Simulation summary

Co21Ge0.5W1.5B6 (Fm-3m), random solid solution | r2SCAN meta-GGA | V/N 9.7 A^3/atom
Cu2.25Ag0.75PSe4 (Pmn21), random solid solution | r2SCAN meta-GGA | V/N 21.4 A^3/atom
CaSn0.5Zr0.5O3 (Pnma), random solid solution | r2SCAN meta-GGA | V/N 12.6 A^3/atom
Cu0.375Ag0.625GaSe2 (I-42d), random alloy | r2SCAN meta-GGA | V/N 23.7 A^3/atom
Cu2Ru3O8 (copper ruthenium oxide) (C2/m) | r2SCAN meta-GGA | V/N 10.8 A^3/atom
SnBiAs (tin bismuth arsenide) (C2/m) | r²SCAN+rVV10 | V/N 28.7 A^3/atom
yttrium chloride (P-31c) | r²SCAN+rVV10 | V/N 29.9 A^3/atom; vs observed: YCl3 (C2/m): volume = 31.05 Å³/atom (diffraction)
vacancy-ordered double perovskite cesium hexabromoplatinate (Fm-3m) | r²SCAN+rVV10 | V/N 33.0 A^3/atom
BaMo0.75Nb0.25O3 (P4/mmm), random solid solution | r²SCAN+U | V/N 13.8 A^3/atom
Mg2Te3O8 (C2/c) | r2SCAN meta-GGA | V/N 14.6 A^3/atom
Gd3Al5O12 (Ia-3d) | r2SCAN meta-GGA | V/N 11.1 A^3/atom
Ga0.75Mo0.25N (P63mc), random solid solution | r2SCAN meta-GGA | V/N 11.9 A^3/atom
Ca2Ir2B (calcium iridium boride) (Immm) | r2SCAN meta-GGA | V/N 17.9 A^3/atom
Zr2Co0.25Ir0.75 (I4/mcm), random solid solution | r2SCAN meta-GGA | V/N 19.9 A^3/atom
Mg2.25Sn0.75N2 (Ia-3), random solid solution | r2SCAN meta-GGA (remark: The cell didn't keep the structure that is given, since its atoms moved up to 1.9 Å from their sites and it was strained by 6%, so its values are those of a distorted form) | V/N 14.0 A^3/atom
CeOI2 (R3m) | r²SCAN+rVV10 | V/N 27.2 A^3/atom
α-beryllium oxide | r2SCAN meta-GGA | V/N 6.8 A^3/atom; vs observed: volume = 6.90 Å³/atom (diffraction)
U3TaC4 (uranium tantalum carbide) (P2/c) | r2SCAN meta-GGA | V/N 14.1 A^3/atom
Ba3IrO5 (barium iridium oxide) (Immm) | r2SCAN meta-GGA | V/N 16.7 A^3/atom
UTiSe4 (uranium titanium selenide) (P2/m) | r²SCAN+rVV10 | V/N 26.2 A^3/atom
SrCoGe (strontium cobalt germanide) (P4/nmm) | r²SCAN+rVV10 | V/N 24.0 A^3/atom
Sn0.619Pt0.381Se2 (P-3m1), random solid solution | r²SCAN+rVV10 | V/N 24.8 A^3/atom
diselenium pentoxide (P21/c) | r²SCAN+rVV10 | V/N 15.2 A^3/atom; vs observed: volume = 15.85 Å³/atom (diffraction)
C5A3 (pentacalcium trialuminate) | r2SCAN meta-GGA | V/N 12.7 A^3/atom; vs observed: volume = 12.70 Å³/atom (diffraction)